Calculated properties

## rock-salt CaO in Fm-3m, (110) surface, 5.1 Å film
PBE+D3(BJ) results
theoretical minimum vertical band gap: 1.357 eV
measured: bulk CaO (Fm-3m): smallest direct gap 7.08 eV (assigned to Γ though others put the least direct gap at X, at an unstated temperature)